Simulation summary

InAl3P4 [R3m]
functional: r2SCAN+rVV10
volume: 21.6 Å³/atom

BaSrNb2O6 [Fm-3m]
functional: GGA-PBEsol
volume: 13.2 Å³/atom

Li2CuGe [Fm-3m]
functional: r²SCAN
volume: 13.1 Å³/atom

KBiTi2O6 [R3]
functional: HSE
volume: 14.9 Å³/atom

SrV2O6 [C2/m]
functional: GGA-PBEsol
volume: 16.3 Å³/atom
measured: SrV2O6 (Pnma): volume = 12.49 Å³/atom (diffraction)

PtSe2 [P21/c]
functional: r2SCAN+D4
volume: 22.7 Å³/atom
measured: PtSe2 (P-3m1): volume = 20.18 Å³/atom (diffraction)

Y7Ru2Rh4Cl2 [I4/mmm]
functional: r2SCAN+rVV10
volume: 20.3 Å³/atom

NaCuAs [P63/mmc]
functional: GGA-PBE
volume: 21.0 Å³/atom

LiCd2Ge [F-43m]
functional: r²SCAN
volume: 19.5 Å³/atom

Ca(SCN)Cl [Pnma]
functional: r2SCAN+rVV10
volume: 18.7 Å³/atom

ZnHfN2 [P3m1]
functional: GGA-PBE
volume: 12.3 Å³/atom

La2Ru2I [P63/mmc]
functional: GGA-PBEsol
volume: 27.8 Å³/atom

MnFeCoSi [F-43m]
functional: r2SCAN+rVV10
volume: 10.7 Å³/atom

RbAgTe [Pmma]
functional: r2SCAN+rVV10
volume: 36.1 Å³/atom

IrBr3 [C2/m]
functional: r2SCAN+rVV10
volume: 26.2 Å³/atom
measured: volume = 25.96 Å³/atom (diffraction)

RePdP6 [C2/m]
functional: r²SCAN
volume: 16.9 Å³/atom